Task: estimate the DFT-PBEsol result for rhombohedral ZrFe₄Co (#160).
Answer: energy of mixing from ZrCo5 and ZrFe5 in the F-43m structure -5.207 meV/atom, Poisson's ratio (Hill average) 0.305, longitudinal speed of sound in a polycrystal 5.857 km/s, transverse speed of sound in a polycrystal 3.105 km/s and elastic Debye temperature 443.9 K

Q: What does DD-RSH-CAM give for monoclinic RbAgZnS₂ (#15) (constrained to the RbNaZnS₂ lattice)?
A: The theoretical smallest direct gap is 2.738 eV.
Experiment gives unstrained RbAgZnS2 (alloy, I4/mmm) a band gap of 2.05 eV (UV-vis diffuse reflectance).